Calculated properties

Calculations on Cu3Bi2 (P-3m1) with r2SCAN meta-GGA yield a DOS within ~0.2 eV of E_F of 0.340 states/eV per atom.

With WC, we obtain for TaMo (P4/nmm) a DOS within ~0.2 eV of E_F of 0.598 states/eV per atom and a mean Fermi velocity ⟨v_F⟩ of 7.170 10⁵ m/s.

Calculations on IrCu (P-6m2, no. 187) with GGA-PBEsol yield a lowest zone-center optical phonon frequency (negative if imaginary) of 106.9 cm^-1, a phonon-induced electrical resistivity parallel to the basal plane at 300 K of 17.18 μΩ cm, a phonon-induced electrical resistivity in the c direction at 300 K of 29.78 μΩ cm, a λ_e-ph of 0.483 and an electronic MFP λ_e (T = 300 K) of 3.719 nm.

Calculations on ordered Sn0.25Si0.75 (P-4m2, no. 115) (under biaxial strain of +0.75% in the (001) plane) with GGA-PBEsol yield a volume of 23.4 Å^3/atom.

Calculations on sinoite (Si2N2O) (pressurized to 12 GPa) with GGA-PBEsol yield a compression modulus of 102 GPa.

With GGA-PBEsol, we obtain for LiPd7 (Fm-3m, no. 225) a density of 10.96 g/cm³, a mean NN distance of 2.721 Å, a lattice parameter along the a axis of 7.695 Å and an average Pd-site bond length (12 nearest neighbors) of 2.721 Å.

Calculations on TiTaRu2 (P4/mmm, no. 123) with SevenNet-l3i5 (machine-learned potential) yield a volume of 15.3 Å^3/atom.

With r2SCAN meta-GGA, we obtain for rock-salt CaS an average electron effective mass of 0.42 mₑ.

Calculations on Mo (+3% [110]/[001] shear strain) with PW91 yield a DOS within ~0.2 eV of E_F of 0.620 states/eV per atom, a mean Fermi velocity ⟨v_F⟩ of 8.111 10⁵ m/s, a Drude ħω_p (rms average over x, y and z) of 8.936 eV and a directionally averaged resistivity–mean free path product of 5.734 10⁻¹⁶ Ω m². Experimentally, Mo (Im-3m) has a product of resistivity and mean free path of 6.2 10⁻¹⁶ Ω m² (film, 295 K, by Fuchs' model, Fuchs-Sondheimer fit of resistivity against thickness). Experimentally, unstrained Mo (Im-3m) has a plasma energy of 7.46 eV (Drude fit by eye to infrared optical constants).

Calculations on RhCuAl2 (P4/mmm, no. 123) with MACE-MPA-0 (machine-learned potential) yield a compression modulus of 151 GPa.

Calculations on TaIrNiAl (P4mm, no. 99) with GGA-PBE yield a DOS within ~0.2 eV of E_F of 0.548 states/eV per atom and a mean Fermi velocity ⟨v_F⟩ of 4.917 10⁵ m/s.

Calculations on CdAs2 (I4_122, no. 98) (pressurized to 1.5 GPa) with r2SCAN+D4 yield a volume of 24.3 Å^3/atom.